{"compound": "Hf₂PbSi(100) surface", "space_group": "Pmn2₁, no. 31", "system": "5.9 Å slab", "method": "DFT (PBE)", "vacuum work function [eV]": 4.21}
{"compound": "TaWS₂Se₂", "space_group": "P3m1, no. 156", "system": "W_Ta⁰ defect, 24-atom simulation cell", "method": "rev-vdW-DF2", "remark": "doubtful", "electronic DOS in a window of about ±0.4 eV centered on the Fermi energy [states/eV per atom]": 0.292}
{"compound": "GeCSi₃", "space_group": "Cm, no. 8", "method": "SevenNet-0 (machine-learned potential)", "V/N [Å^3/atom]": 16.3}
{"compound": "Ce₂O₃", "system": "(0001) film, ~12 Å thick, outermost O replaced by Se", "method": "DFT (PBEsol)", "mean distance to the closest neighbouring atom [Å]": 2.505, "height difference Δz between the highest and lowest atoms [Å]": 12.11, "minimum distance d_min from a substitution site to any atom in the rest of the slab [Å]": 2.780}
{"compound": "Hf₄S₃Te₅", "system": "sheet", "method": "DFT-LDA", "remark": "doubtful", "vacuum work function [eV]": 5.11}
{"compound": "YLuB₄C₄", "space_group": "P4/m, no. 83", "method": "DFT (PBEsol)", "formation energy per atom [eV/atom]": -0.47}
{"compound": "Ga₄Te₂SeS", "space_group": "P3m1, no. 156", "method": "PBE+D3(BJ)", "remark": "doubtful: the cell and its end members may not have kept one structure", "formation energy referenced to the P-6m2 phases of Ga₂TeSe and Ga₂TeS [meV/atom]": 1.575}
{"compound": "Pt₅Rh₃", "space_group": "I4/mmm, no. 139", "method": "r2SCAN meta-GGA", "formation energy per atom [eV/atom]": -0.01}
{"compound": "2H graphite (C)", "system": "sheet, 2-layer", "method": "HSE06 hybrid DFT", "remark": "doubtful", "vacuum work function [eV]": 4.33, "experimental value": "C (P63/mmc): work function 4.8 eV (film, 7 layers, Kelvin probe force microscopy in ultra-high vacuum)"}
{"compound": "ThRu2B2", "space_group": "Fddd", "system": "Fe substituting for Ru, 25% Fe", "method": "r2SCAN meta-GGA", "unit cell dimension a [Å]": 6.368, "b [Å]": 8.955, "lattice constant c [Å]": 10.05, "average bond length at the dopant site (4 nearest neighbors) [Å]": 1.998, "change in cell volume per atom [%]": -3.670}
{"compound": "CaF₂(010) surface", "space_group": "Pmc2₁, no. 26", "system": "8.3 Å slab", "method": "r2SCAN meta-GGA", "conduction band minimum below the vacuum level [eV]": 1.93}
{"compound": "rock-salt ZnO", "space_group": "Fm-3m, no. 225", "method": "HSE06@PBE", "calculated energy gap [eV]": 2.76, "experimental value": "ZnO (P63mc): band gap 3.3 eV (298 K)"}